Simulation summary

At the r2SCAN, of the electrons alone, at long wavelengths level, BiMg$_2$O$_2$(PO$_4$) [Cmcm] shows a n$_{max}$ − n$_{min}$ of 0.135 and a real part of the refractive index of 1.818.

At the r2SCAN, of the electrons alone, at long wavelengths level, chalcopyrite zinc silicon diarsenide [I$\bar{4}$2d] shows a n$_{max}$ − n$_{min}$ of 0.029 and a real part of the refractive index of 3.313. In the lab, it shows a refractive index of 3.19 (chalcopyrite, at 10600 nm).

At the r2SCANh, of the electrons alone, at long wavelengths level, beta-gallium sesquiselenide [Cc] shows a n$_{max}$ − n$_{min}$ of 0.064 and a real part of the refractive index of 2.561. As measured, Ga2Se3 (F-43m) has a refractive index of 2.7 (Wemple-DiDomenico fit to the index from reflectance below the gap).

At the HSE06, of the electrons alone, at long wavelengths level, cheremnykhite (Pb$_3$Zn$_3$V$_2$TeO$_{14}$) shows a n$_{max}$ − n$_{min}$ of 0.014 and a real part of the refractive index of 1.957. Measurements on Pb3Zn3V2TeO14 (cheremnykhite) find a refractive index of 1.986 (at 589 nm, least principal value).

At the HSE06, on the structure from r2SCAN+U, of the electrons alone, at long wavelengths level, LiGdO2 [Pnma] shows a n$_{max}$ − n$_{min}$ of 0.112 and a real part of the refractive index of 1.875.

According to HSEsol, of the electrons alone, at long wavelengths, Ga$_2$SiTe [I$\bar{4}$2d] has a n$_{max}$ − n$_{min}$ of 0.030 and a real part of the refractive index of 3.402.

At the PBEsol+U, on the structure from r2SCAN+U, of the electrons alone, at long wavelengths level, SrNd$_3$Ni$_2$O$_8$ [Amm2] shows a n$_{max}$ − n$_{min}$ of 1.179 and a real part of the refractive index of 3.100.

According to PBE0, of the electrons alone, at long wavelengths, KZrSnF$_7$ [Pmna] has a n$_{max}$ − n$_{min}$ of 0.019 and a real part of the refractive index of 1.572.